First-principles data

When cadmium telluromolybdate (P-42$_1$m) (geometry optimized at the r²SCAN+rVV10 level) is calculated with DD-r²SCANH with spin-orbit coupling, the calculated minimum direct band gap is 5.12 eV. Experiment gives it a band gap of 3.59 eV (tetragonal).
When 3R-ZrCl2 (R3m) is calculated with SCAN, the volume is 22 Å³/atom. Measurements on it find a volume of 21.33 Å³/atom (diffraction).
When rhombohedral elemental antimony is calculated with optB88-vdW, Reuss's bound, as under hydrostatic pressure, the incompressibility is 32 GPa. In the lab, it shows a bulk modulus of 38.7 GPa (trigonal, single crystal, 298 K, Reuss value from single-crystal elastic constants).
We ran vdW-DF3-opt2 on Ca$_3$Cr$_2$Si$_3$O$_{12}$ (Ia-3d) and found that its calculated minimum direct band gap is 2.27 eV.
We ran r²SCAN0, Reuss's bound, as under hydrostatic pressure on delta-dinickel silicide and found that its incompressibility is 207 GPa. When it is measured, the bulk modulus is 147 GPa (orthorhombic Pbnm, x-ray diffraction).
When Cs$_2$CdGe$_3$S$_8$ (P2$_1$2$_1$2$_1$) is calculated with PBE0, the calculated bandgap energy is 4.3 eV. In the lab, it shows a band gap of 3.38 eV (orthorhombic).
We ran BLYP on ZrB12 (Fm-3m) and found that its G$_{iso}$ is 202 GPa, its E (polycrystalline average) is 465 GPa, its isotropic Poisson's ratio is 0.149, its elastic stiffness c11 is 426 GPa, its elastic stiffness c12 is 118 GPa and its elastic stiffness c13 is 118 GPa. In the lab, it shows a C11 of 443 GPa (low-temperature measurement) and a C12 of 129 GPa (low-temperature measurement).
When Ru$_2$VGe (Fm-3m) is calculated with HSEsol, the volume is 13 Å³/atom.